DFT results

- Sr₂VReS₆ (Fm-3m): AM05 N(E) within ~0.2 eV of EF 0.529 states/eV per atom, spin polarisation of the electronic states near the Fermi level 24.96 %, maximum spin magnetic moment on a single atom 0.640 Bohr magnetons
- CrNi₃Tl₂Se₄ (P-4m2): GGA-PBE N(E) within ~0.2 eV of EF 0.926 states/eV per atom, spin polarisation of the electronic states near the Fermi level 40.32 %, maximum spin magnetic moment on a single atom 2.798 Bohr magnetons
- VS₂, two-dimensional crystal: r²SCAN (remark: doubtful) N(E) within ~0.2 eV of EF 0.324 states/eV per atom, maximum spin magnetic moment on a single atom 0.812 Bohr magnetons
- Ni2Cu (I4/mmm), +2% biaxial strain in the (001) plane, other dimensions held: GGA-PBEsol N(E) within ~0.2 eV of EF 1.449 states/eV per atom, ⟨vF⟩ 2.193 10⁵ m/s, spin polarisation of the electronic states near the Fermi level -71.55 %, maximum spin magnetic moment on a single atom 0.481 Bohr magnetons, strain-induced change in total energy 10.84 meV per atom, average in-plane stress (σxx + σyy)/2 (tensile > 0) 7.846 GPa
- CsTlBr₃ (Pm-3m), -3% [110] uniaxial strain: GGA-PBE N(E) within ~0.2 eV of EF 0.239 states/eV per atom, strain-induced change in total energy 1.948 meV per atom, uniaxial stress σ (positive in tension) -0.510 GPa
- rutile PdO₂: r²SCAN N(E) within ~0.2 eV of EF 0.710 states/eV per atom
- B2 RhFe (Pm-3m): SCAN N(E) within ~0.2 eV of EF 0.775 states/eV per atom, ⟨vF⟩ 3.232 10⁵ m/s, spin polarisation of the electronic states near the Fermi level -81.36 %, maximum spin magnetic moment on a single atom 3.370 Bohr magnetons; vs experiment: ordered moment = 3.2 μB (CsCl type, for Fe, antiferromagnetic phase, neutron diffraction)
- HfTiSi4 (Amm2): PBE+SOC N(E) within ~0.2 eV of EF 0.237 states/eV per atom
- CuCl2 (P21/c): PBE+D3 N(E) within ~0.2 eV of EF 0.720 states/eV per atom
- HfZr₃Si₂Ge₂ (Pm), using the HfTi₃Si₂Ge₂ cell parameters: GGA-PBE N(E) within ~0.2 eV of EF 0.206 states/eV per atom
- TiTaSiGe (Pmm2), uniaxial ε_[010] = +2%, ε⊥ = 0: r²SCAN N(E) within ~0.2 eV of EF 0.494 states/eV per atom, strain-induced change in total energy 4.630 meV per atom, uniaxial stress σ (positive in tension) 4.841 GPa
- fluorite-type PtAl₂ (Fm-3m): r²SCAN N(E) within ~0.2 eV of EF 0.377 states/eV per atom, ⟨vF⟩ 10.42 10⁵ m/s
- Ta3GeSn2 (P3m1): GGA-PBE N(E) within ~0.2 eV of EF 0.792 states/eV per atom
- FeTaS₄ (P-6m2): GGA-PBE N(E) within ~0.2 eV of EF 0.633 states/eV per atom, spin polarisation of the electronic states near the Fermi level -15.93 %, maximum spin magnetic moment on a single atom 1.435 Bohr magnetons
- dhcp Pd: GGA-PBEsol N(E) within ~0.2 eV of EF 2.165 states/eV per atom, ⟨vF⟩ 2.377 10⁵ m/s, Voigt–Reuss–Hill shear modulus 46.01 GPa, Young's modulus (Voigt–Reuss–Hill average) 128.4 GPa, elastic modulus C11 268.4 GPa, elastic modulus C12 191.1 GPa; vs experiment: Pd (Fm-3m): shear modulus = 43 GPa (polycrystal, 298 K, coarse-grained, ultrasonic), Young's modulus = 113 GPa (polycrystal, 291 K, cast, static or longitudinal vibrations)
- BaCuRuAs₂ (I-4m2), biaxially strained by +0.5% in the (001) plane: r²SCAN N(E) within ~0.2 eV of EF 0.660 states/eV per atom, strain-induced change in total energy 0.291 meV per atom, average in-plane stress (σxx + σyy)/2 (tensile > 0) 0.564 GPa
- CoCu3 (Cmmm), +3% uniaxial strain along [100], other dimensions held: GGA-PBE N(E) within ~0.2 eV of EF 0.697 states/eV per atom, ⟨vF⟩ 3.400 10⁵ m/s, spin polarisation of the electronic states near the Fermi level -50.78 %, maximum spin magnetic moment on a single atom 1.377 Bohr magnetons
- La₂NiTiO₆ (P4/mmm): GGA-PBEsol N(E) within ~0.2 eV of EF 0.182 states/eV per atom, spin polarisation of the electronic states near the Fermi level 5.62 %
- NbTiMoN3 (Amm2), -1.6% biaxial strain in the (001) plane: GGA-PBEsol N(E) within ~0.2 eV of EF 0.162 states/eV per atom, strain-induced change in total energy 13.43 meV per atom, average in-plane stress (σxx + σyy)/2 (tensile > 0) -13.10 GPa
- CuPdNiGa (F-43m): PW91 N(E) within ~0.2 eV of EF 0.542 states/eV per atom, ⟨vF⟩ 5.558 10⁵ m/s
- SrInMnO₄ (I4mm): rSCAN (remark: not the ground state) N(E) within ~0.2 eV of EF 0.197 states/eV per atom, spin polarisation of the electronic states near the Fermi level 73.30 %, maximum spin magnetic moment on a single atom 3.569 Bohr magnetons
- V₂SSe₂ (P-3m1), under an applied pressure of 1 GPa: DFT-LDA (remark: doubtful) N(E) within ~0.2 eV of EF 1.090 states/eV per atom, spin polarisation of the electronic states near the Fermi level -3.12 %
- ordered TiS₁.₅Se₀.₅ (P3m1), using the Mo₂S₃Se cell parameters: DFT-LDA N(E) within ~0.2 eV of EF 0.410 states/eV per atom
- KCaWNbO₆ (F-43m), under an applied pressure of 2.5 GPa: LAK N(E) within ~0.2 eV of EF 0.237 states/eV per atom
- MnFeNi₆ (P4/mmm): GGA-PBE N(E) within ~0.2 eV of EF 0.700 states/eV per atom, spin polarisation of the electronic states near the Fermi level -42.05 %, maximum spin magnetic moment on a single atom 3.291 Bohr magnetons
- Hf₃V₂CN₄ (R-3m): DFT-LDA N(E) within ~0.2 eV of EF 0.460 states/eV per atom
- infinite-layer SrFeO₂: r²SCAN N(E) within ~0.2 eV of EF 0.278 states/eV per atom, ⟨vF⟩ 3.491 10⁵ m/s, spin polarisation of the electronic states near the Fermi level -61.04 %, maximum spin magnetic moment on a single atom 3.363 Bohr magnetons; vs experiment: ordered moment = 3.6 μB (for Fe, at 10 K, by neutron diffraction, on a powder)
- PdCo₇ (Fmmm): GGA-PBEsol N(E) within ~0.2 eV of EF 1.099 states/eV per atom, spin polarisation of the electronic states near the Fermi level -73.20 %, maximum spin magnetic moment on a single atom 1.731 Bohr magnetons
- MoGeSi (I4mm), biaxially strained by -1.5% in the (001) plane: GGA-PBEsol N(E) within ~0.2 eV of EF 0.146 states/eV per atom, strain-induced change in total energy 9.358 meV per atom, average in-plane stress (σxx + σyy)/2 (tensile > 0) -7.146 GPa
- TaMoS₄, two-dimensional crystal, +1% in-plane uniaxial strain perpendicular to the shortest lattice vector, other dimensions fixed: GGA-PBEsol N(E) within ~0.2 eV of EF 0.438 states/eV per atom, strain-induced change in total energy 0.963 meV per atom, uniaxial stress (tension positive) 1.212 N/m
- MoW₂ (P-3m1): rev-vdW-DF2 N(E) within ~0.2 eV of EF 0.502 states/eV per atom, ⟨vF⟩ 7.998 10⁵ m/s
- PdCuSnBi (Pmm2), using the AuCuSnBi cell parameters: GGA-PBEsol N(E) within ~0.2 eV of EF 0.516 states/eV per atom